CoAl2 (Fm-3m) by SCAN => computed energy gap 0.00 eV
Ac2SeSBr2 (P-4m2), +1.5% biaxial strain in the (001) plane by PET-OMat-S (machine-learned potential) => strain-induced change in total energy 4.428 meV atom⁻¹, mean biaxial stress (tension positive) 1.391 GPa
Hf3Al2B4 (R32), +0.8% uniaxial deformation along [1-100] by PBEsol (remark: without LO-TO splitting) => highest optical phonon frequency at Γ 750 cm-1
Ti2SnS3Se3 (P3m1) by HSE06+D3(BJ) (remark: doubtful) => computed lowest direct bandgap 0.528 eV
Zn3Ge (Pm-3m) by PBEsol => bulk modulus 79 GPa
WRh2Cu (I4/mmm) by r2SCAN => basal-plane ρλ 13.10 10⁻¹⁶ Ω m², ρλ product along [001] 7.213 10⁻¹⁶ Ω m²
Ga2PSb (Cm) by HSE06 => crystallographic density Dx 4.982 g/cm³, ⟨dNN⟩ 2.441 Å, lattice parameter a 15.26 Å, b lattice parameter 4.086 Å, c-axis lattice parameter 9.739 Å, conventional-cell β 105.8 deg
LuCu4Au (F-43m) by HSE06 => minimum optical phonon frequency ω_min at the Γ point (imaginary modes negative) 85.53 cm-1
Pt3Ni2Au (P4/mmm), at 10 GPa by PBEsol => lattice parameter a 2.704 Å, c-axis lattice parameter 10.97 Å, crystallographic density Dx 18.62 g/cm³, ⟨dNN⟩ 2.577 Å, smallest first-neighbour distance of platinum 2.548 Å, first-shell Pt bond distance (max.) 2.834 Å
W4MoAl (P4/mmm) by PBEsol => D(E) averaged from about 0.2 eV below to about 0.2 eV above EF 1.002 states/eV per atom, arithmetic mean of the Voigt and Reuss shear moduli 86.53 GPa, VRH-averaged elastic modulus E 233.4 GPa, elastic stiffness coefficient c11 395.1 GPa, elastic stiffness coefficient c12 180.0 GPa, elastic stiffness coefficient c13 215.1 GPa
YCuS2 (P2/m) by r2SCAN => E_f -1.63 eV atom⁻¹
Ba2OsBiO6 (R-3), +0.75% uniaxial deformation along [1-100] by r2SCAN+D3(BJ) (remark: not the ground state) => V/N 15.3 Å³ per atom
BaCaOS (P63mc) by r2SCAN => crystallographic density Dx 3.606 g/cm³, ⟨dNN⟩ 2.409 Å, lattice parameter a 4.296 Å, c-axis lattice parameter 12.99 Å, average Ca-site bond length (first coordination sphere) 2.137 Å
BaMnWO6 (P312), +2% uniaxial deformation along [11-20] by r2SCAN => minimum optical phonon frequency ω_min at the Γ point (imaginary modes negative) 66.74 cm-1
ZrTiTa2Ge2 (I4mm) by GAM => computed energy gap 0.00 eV
GaAg3 (P-6m2) by r2SCAN => ρλ product along [001] 12.21 10⁻¹⁶ Ω m²
CaB2ZrS3O3 (P1) by HSE06 => computed energy gap 3.30 eV
CdSn (Pm-3m) by PBEsol => V/N 24.4 Å³ per atom
YScSe2 (R3m) by PBEsol => basal-plane ρλ 39.22 10⁻¹⁶ Ω m², ρλ product along [001] 57.18 10⁻¹⁶ Ω m², VRH Poisson's ratio 0.260, polycrystalline P-wave velocity 5.230 km/s, polycrystalline shear wave velocity 2.979 km/s, Debye characteristic temperature from elastic data 354.8 K
KNa2SbO4 (I-42m) by PET-OMAD-S (machine-learned potential) => minimum optical phonon frequency ω_min at the Γ point (imaginary modes negative) 104.9 cm-1, isotropic average of the lattice thermal conductivity tensor at 300 K 1.785 W m⁻¹ K⁻¹, 300 K lattice thermal conductivity (LTC) transverse to the c axis 2.064 W m⁻¹ K⁻¹, κph ∥ c at 300 K 1.225 W m⁻¹ K⁻¹, orientation-averaged phonon thermal conductivity at 300 K for isotopically pure material 1.786 W m⁻¹ K⁻¹
T′-La2CuO4 (I4/mmm), -2.25% biaxial strain in the (100) plane, other dimensions held by PBEsol (remark: without LO-TO splitting) => highest optical phonon frequency at Γ 523 cm-1 [experiment: unstrained La2CuO4 (Cmce): highest zone-centre phonon = 684 cm⁻¹ (10 K, infrared reflectance with Kramers-Kronig analysis)]
Sc4Y3N7 (R3m) by optB88-vdW (remark: doubtful: it includes the strain energy of another functional's geometry) => E_f -2.07 eV atom⁻¹
Sr2Au (Fm-3m) by LDA => D(E) averaged from about 0.2 eV below to about 0.2 eV above EF 0.987 states/eV per atom, average electron speed at the Fermi level 3.886 10⁵ m/s, arithmetic mean of the Voigt and Reuss shear moduli 8.33 GPa, VRH-averaged elastic modulus E 22.95 GPa, elastic stiffness coefficient c11 61.66 GPa, elastic stiffness coefficient c12 15.74 GPa
La4SnSeS2 (I-4m2) by PBEsol => polycrystalline P-wave velocity 4.448 km/s, polycrystalline shear wave velocity 2.472 km/s, Debye characteristic temperature from elastic data 271.0 K